Simulation summary

Calculations on Co3NiSi8 (space group R-3m) (at a pressure of 4 GPa) with r²SCAN yield a lattice parameter a of 3.735 angstrom, a c of 36.72 angstrom, a theoretical density of 5.168 g/cc, a mean nearest-neighbor separation of 2.270 angstrom and a mean Ni-site bond distance (CN = 8) of 2.310 angstrom.

With PBEsol, we obtain for In4La3Ge (space group I4/mcm) (biaxially strained by +0.75% in the (110) plane) a lattice parameter a of 8.529 angstrom, a c of 12.09 angstrom, a theoretical density of 7.168 g/cc, a mean nearest-neighbor separation of 3.019 angstrom, a minimum first-shell distance around In of 2.932 angstrom and a distance from indium to the furthest atom in its first coordination sphere of 3.530 angstrom. When unstrained In4La3Ge (I4/mcm) is measured, a = 8.517, c = 11.902 Å (single crystal, single-crystal X-ray diffraction).

Calculations on GaSc3Cu2O8 (space group R-3m) with PBE yield a lattice parameter a of 6.228 angstrom, a c of 14.77 angstrom, a theoretical density of 4.615 g/cc, a mean nearest-neighbor separation of 2.041 angstrom, a minimum first-shell distance around Cu of 1.980 angstrom and a distance from copper to the furthest atom in its first coordination sphere of 2.055 angstrom.

Calculations on Rh5B4 (space group P63/mmc) with PBEsol yield a lattice parameter a of 3.314 angstrom, a c of 20.09 angstrom, a theoretical density of 9.697 g/cc and a mean nearest-neighbor separation of 2.119 angstrom. In experiments on Rh5B4 (P63/mmc), a = 3.306, c = 20.394 Å (hexagonal) and the density is 9.6 g/cm³ (hexagonal, theoretical density from lattice).

Calculations on alpha-Ga4GeO8 (at a pressure of 12 GPa) with PBE yield a lattice parameter a of 11.71 angstrom, a cell parameter along the b axis of 3.008 angstrom, a c of 9.447 angstrom, a theoretical density of 5.872 g/cc, a mean nearest-neighbor separation of 1.844 angstrom and a minimum first-shell distance around Ga of 1.817 angstrom. Experiment gives Ga4GeO8 (C2/m) a = 12.169, b = 3.005, c = 9.414 Å (diffraction, on the paper's own axes).

Calculations on GaBP2 (space group P3m1) with PBEsol yield a lattice parameter a of 3.488 angstrom, a c of 5.911 angstrom, a theoretical density of 3.798 g/cc, a mean nearest-neighbor separation of 2.075 angstrom, a minimum first-shell distance around P of 1.974 angstrom and a distance from phosphorus to the furthest atom in its first coordination sphere of 2.335 angstrom.

With PBEsol, we obtain for GaMgNi4 (space group P-6m2) (at a pressure of 10 GPa) a lattice parameter a of 3.995 angstrom, a c of 4.825 angstrom, a theoretical density of 8.188 g/cc, a mean nearest-neighbor separation of 2.331 angstrom and a mean Ga-site bond distance (CN = 11) of 2.483 angstrom.

With PBE, we obtain for Ti2HfBa3O9 (space group P4/mmm) (uniaxial strain ∥ [001]: +2%) a lattice parameter a of 4.076 angstrom, a c of 12.43 angstrom, a theoretical density of 6.676 g/cc, a mean nearest-neighbor separation of 2.194 angstrom, a minimum first-shell distance around Hf of 2.038 angstrom and a distance from hafnium to the furthest atom in its first coordination sphere of 2.176 angstrom.

With r²SCAN, we obtain for HgMg3S2Se2 (space group P3m1) (-1% biaxial strain in the (11-20) plane) a lattice parameter a of 4.135 angstrom, a c of 13.36 angstrom, a theoretical density of 4.116 g/cc, a mean nearest-neighbor separation of 2.491 angstrom, a minimum first-shell distance around Hg of 2.557 angstrom and a distance from mercury to the furthest atom in its first coordination sphere of 2.659 angstrom.

With PBE, we obtain for NiPtGeSi (space group Pm) (at a pressure of 5 GPa) a lattice parameter a of 5.420 angstrom, a cell parameter along the b axis of 3.521 angstrom, a c of 5.921 angstrom, a theoretical density of 10.42 g/cc, a mean nearest-neighbor separation of 2.364 angstrom and a minimum first-shell distance around Ge of 2.326 angstrom.

Calculations on ordered CdS0.5Se0.5 (space group P3m1) with PBE yield a lattice parameter a of 4.291 angstrom, a c of 7.007 angstrom, a theoretical density of 4.992 g/cc, a mean nearest-neighbor separation of 2.600 angstrom, a minimum first-shell distance around Se of 2.658 angstrom and a distance from selenium to the furthest atom in its first coordination sphere of 2.689 angstrom.

Calculations on Fe3Co2Ni (space group P-3m1) with PBEsol yield a lattice parameter a of 3.959 angstrom, a c of 4.851 angstrom, a theoretical density of 8.678 g/cc and a mean nearest-neighbor separation of 2.416 angstrom.

With PBE, we obtain for SnAgNa2 (space group P63/mmc) (uniaxial strain ∥ [0001]: +2.25%) a lattice parameter a of 4.849 angstrom, a c of 10.65 angstrom, a theoretical density of 4.172 g/cc, a mean nearest-neighbor separation of 3.050 angstrom, a minimum first-shell distance around Sn of 2.800 angstrom and a distance from tin to the furthest atom in its first coordination sphere of 2.800 angstrom.

Calculations on PtMg2O4 (space group Imma) (uniaxial strain ∥ [001]: -1.5%) with LDA yield a lattice parameter a of 5.903 angstrom, a cell parameter along the b axis of 6.130 angstrom, a c of 8.292 angstrom, a theoretical density of 6.812 g/cc, a mean nearest-neighbor separation of 1.981 angstrom and a minimum first-shell distance around O of 1.929 angstrom.

Calculations on SnSi6C7 (space group R3m) with PBEsol yield a lattice parameter a of 3.149 angstrom, a c of 54.29 angstrom, a theoretical density of 3.968 g/cc, a mean nearest-neighbor separation of 1.895 angstrom, a minimum first-shell distance around Si of 1.841 angstrom and a distance from silicon to the furthest atom in its first coordination sphere of 1.922 angstrom.

With r2SCAN+D3(BJ), we obtain for ZrS3 (space group P21/m) (biaxially strained by -1% in the (001) plane) a lattice parameter a of 5.085 angstrom, a cell parameter along the b axis of 3.597 angstrom, a c of 9.044 angstrom, a theoretical density of 3.792 g/cc, a mean nearest-neighbor separation of 2.334 angstrom and a minimum first-shell distance around S of 2.067 angstrom. Measurements on ZrS3 (P21/m) find a = 5.12, b = 3.62, c = 8.98 Å (powder X-ray diffraction, on the paper's own axes). Measurements on unstrained ZrS3 (monoclinic, P21/m) find a density of 3.66 g/cm³ (298 K).

With PBE, we obtain for TbMo2Fe10 (space group Immm) a lattice parameter a of 4.717 angstrom, a cell parameter along the b axis of 8.520 angstrom and a c of 8.582 angstrom.

Calculations on PtNbSe2Te2 (space group P2/m) (at a pressure of 2 GPa) with PBE+D3(BJ) yield a lattice parameter a of 5.609 angstrom, a cell parameter along the b axis of 3.651 angstrom, a c of 6.730 angstrom, a theoretical density of 8.452 g/cc, a mean nearest-neighbor separation of 2.624 angstrom and a minimum first-shell distance around Te of 2.680 angstrom.

With PBEsol, we obtain for MoNbCN (space group P3m1) a lattice parameter a of 2.906 angstrom, a c of 5.746 angstrom, a theoretical density of 8.493 g/cc and a mean nearest-neighbor separation of 2.189 angstrom.

Calculations on SnCdS3 (space group R3m) (uniaxial strain ∥ [1-100]: -3%) with PBE+D3(BJ) yield a lattice parameter a of 3.771 angstrom, a c of 25.64 angstrom, a theoretical density of 5.056 g/cc, a mean nearest-neighbor separation of 2.542 angstrom, a minimum first-shell distance around S of 2.454 angstrom and an average Poisson strain of 1.343 %.

Calculations on BaGdGe (space group Pnma) with PBE+U yield a lattice parameter a of 8.746 angstrom, a cell parameter along the b axis of 4.999 angstrom and a c of 8.883 angstrom.

With PBE, we obtain for ZnCdSeTe (space group I-4m2) a lattice parameter a of 8.725 angstrom, a c of 12.48 angstrom, a theoretical density of 5.374 g/cc and a mean nearest-neighbor separation of 2.619 angstrom.

With PBEsol, we obtain for GePb3C4 (space group R3m) (at a pressure of 15 GPa) a lattice parameter a of 3.085 angstrom, a c of 41.86 angstrom, a theoretical density of 10.71 g/cc, a mean nearest-neighbor separation of 2.027 angstrom and an average first-shell bond length around the Pb site of 2.200 angstrom.

With PBE+U, we obtain for Cr3FeLi2O8 (space group Cc) a lattice parameter a of 5.869 angstrom, a cell parameter along the b axis of 10.16 angstrom, a c of 9.534 angstrom and a β (conventional cell) of 90.70 degrees.